Calculated properties

formula & space group & case & functional & remark & result & measured \\
\hline
Tl2Al2SSe3 & P3m1 & - & HSEsol & without LO-TO splitting & maximum zone-center phonon frequency (no LO-TO splitting) 405 cm^-1 & - \\
Pt5AgTa2 & P4/mmm & - & DFT-LDA & - & DOS near EF (about ±0.2 eV) 0.424 states/eV per atom & - \\
SrPdAuSi2 & I-4m2 & +2.4% uniaxial strain along [110] & HSE06 hybrid DFT & without LO-TO splitting & maximum zone-center phonon frequency (no LO-TO splitting) 339 cm^-1 & - \\
Sr8RuIr3 & Pm-3m & -1% uniaxial strain along [111] & DFT (PBEsol) & - & mean atomic volume 30 A^3/atom & - \\
BaZn2Ge2 & Fmmm & - & r2SCAN meta-GGA & - & λ 0.366; average distance an electron travels between collisions at room temperature 9.400 nm & - \\
LaCO3F & P-62m & +1.2% shear strain between [0001] and [11-20] & r2SCAN meta-GGA & - & softest optical mode frequency at q = 0 (negative if unstable) 54.32 cm^-1; average high-frequency dielectric constant 3.105; long-wavelength refractive index n∞ averaged over polarisation directions 1.762 & - \\
MgCd2O3 & P-3m1 & +0.75% biaxial strain in the (0001) plane & M08-HX & - & computed band gap 5.3 eV & - \\
Al2GaAs2Sb & I-4m2 & - & r2SCAN meta-GGA & - & hole effective mass (harmonic mean over directions) 0.196 m_e & - \\
Ba2Ir2CuRhB4 & C222 & - & r2SCAN meta-GGA & - & mass density 8.348 g/cm³; mean nearest-neighbour distance 2.351 Å; unit cell dimension a 5.437 Å; cell length b 11.70 Å; length of lattice vector c 5.434 Å; ⟨d⟩ from the Cu site to its 4 NNs 2.135 Å & - \\
CaInO2I & C2/m & - & HSE06 hybrid DFT & - & computed band gap 2.8 eV & - \\
SnTiO4 & I-4m2 & +1.5% equibiaxial strain in (001) & DFT (PBEsol) & - & strain energy Es 3.912 meV atom⁻¹; ⟨σ∥⟩ (tension positive) 3.465 GPa & - \\
Au4Ag3 & I4/mmm & - & DFT (PBEsol) & - & softest optical mode frequency at q = 0 (negative if unstable) 37.91 cm^-1 & - \\
Ru3Ti3BP2 & P-62m & - & PET-OMat-S (machine-learned potential) & - & elastic tensor component C44 118.5 GPa; Poisson's ratio (Voigt–Reuss–Hill average) 0.295; longitudinal sound velocity vl (polycrystalline) 6.741 km/s; transverse acoustic velocity vT in polycrystalline form 3.633 km/s; Debye temperature from elastic constants 513.4 K & - \\
Nb3TaC2N2 & P-6m2 & - & HSE06 hybrid DFT & - & DOS near EF (about ±0.2 eV) 0.342 states/eV per atom & - \\
ordered AlAs0.25P0.75 & Amm2 & - & r2SCAN meta-GGA & - & conduction-band effective mass 0.31 m_e & - \\
β-magnesium silicide & - & - & DFT-LDA & - & mean atomic volume 20 A^3/atom & volume 21.22 Å³/atom (diffraction) \\
SnHgYb & P6_3mc & +2% equibiaxial strain in (0001) & optB86b-vdW & doubtful & DOS near EF (about ±0.2 eV) 0.203 states/eV per atom & - \\
PtNb2Si2 & Immm & - & r2SCAN meta-GGA & - & formation enthalpy -0.8 eV per atom & - \\
ZrAuAsO5 & C2/c & - & AM05 & doubtful & hole effective mass (harmonic mean over directions) 1.425 m_e & - \\
GaScSb2Te6 & R3m & - & rVV10 & - & mean atomic volume 32 A^3/atom & - \\
Mg3Zn4S7 & R3m & - & DFT (PBEsol) & - & formation enthalpy -1.1 eV per atom & - \\
CsPN2 & Fd-3m & - & HSE06 hybrid DFT & - & mean atomic volume 14 A^3/atom & - \\
TiCu2Al & P4mm & - & HSE06 hybrid DFT & doubtful: it includes the strain energy of another functional's geometry & formation enthalpy -0.2 eV per atom & - \\
D1a Ni4W & - & under uniaxial strain of +2.4% in the [110] direction, other dimensions fixed & r2SCAN+SOC & - & computed band gap 0.0 eV & - \\
A15 Mo3Sn & Pm-3n & -3% biaxial strain in the (001) plane, other dimensions held & DFT-LDA & - & DOS near EF (about ±0.2 eV) 0.577 states/eV per atom & - \\
CoLaBaS4 & I4mm & - & DFT (PBEsol) & - & softest optical mode frequency at q = 0 (negative if unstable) 60.60 cm^-1 & - \\
Cu2CdGeS2Se2 & Fmm2 & - & r2SCAN meta-GGA & - & conduction-band effective mass 0.10 m_e & - \\
HgLaCsBr6 & P312 & pressure: 1 GPa & evGW0@r2SCAN & - & computed smallest direct gap 4.398 eV & - \\
ReMoS3Te & P3m1 & - & r2SCAN+D3(BJ) & - & softest optical mode frequency at q = 0 (negative if unstable) 25.68 cm^-1 & - \\
ordered InAs0.2Sb0.8 & I-4m2 & - & DFT (PBEsol) & - & computed band gap 0.0 eV & - \\
Co2ZrBSi & I4mm & - & SevenNet-l3i5 (machine-learned potential) & - & Voigt–Reuss–Hill shear modulus 80.01 GPa; modulus of elasticity (Hill average) 213.3 GPa; elastic tensor component C11 325.6 GPa; elastic tensor component C12 184.0 GPa; elastic tensor component C13 167.7 GPa; elastic tensor component C33 248.6 GPa & - \\
ZrAg3F7 & Cm & - & DFT (PBEsol) & doubtful & hole effective mass (harmonic mean over directions) 5.859 m_e & - \\